DFT results

At the r2SCAN+U level, monoclinic CrAs2O7 (C2/c) shows a volume of 9.3 Å³ per atom.
At the r²SCAN level, TaFeAs (Pnma) shows a volume of 13.8 Å³ per atom.
According to PBE, orthorhombic NbMnAs (Pnma) has a volume of 14.7 Å³ per atom.
According to r2SCAN+rVV10, trigonal lutetium oxyselenide (P-3m1) has a volume of 16.0 Å³ per atom.
According to r²SCAN, monoclinic Zn2Al2TaN5 (P21) has a volume of 11.6 Å³ per atom.
Experiment gives ScNi2Sn (Fm-3m) a volume of 15.10 Å³/atom (diffraction). According to r²SCAN, hexagonal ScNi2Sn (P63/mmc) has a volume of 15.8 Å³ per atom.
At the r2SCAN+U level, monoclinic LaYCo2O6 (Cm) shows a volume of 10.7 Å³ per atom.
According to r²SCAN, rhombohedral Na3O(CN) (R3m) has a volume of 15.1 Å³ per atom.
At the r²SCAN level, rhombohedral ScInO3 (R3c) shows a volume of 12.2 Å³ per atom.
As measured, Rb3AuO (Pm-3m) has a volume of 33.29 Å³/atom (diffraction). At the PBE level, cubic antiperovskite rubidium auride oxide shows a volume of 35.3 Å³ per atom.
At the r²SCAN level, orthorhombic Hg2GaWO6 (Imm2) (spin-paired calculation) shows a volume of 13.6 Å³ per atom.
According to r²SCAN, rhombohedral Th2Fe11Co6 (R-3m) has a volume of 13.7 Å³ per atom.
According to PBE, rhombohedral CaScSbTe (R3m) has a volume of 29.1 Å³ per atom.
At the PBE level, Cr(SO4)F (C2/c) shows a volume of 12.2 Å³ per atom.
According to r2SCAN+rVV10, KFeI4 (P4/nbm) has a volume of 41.1 Å³ per atom.
At the r²SCAN level, Ti2SiO6 (Fdd2) shows a volume of 11.3 Å³ per atom.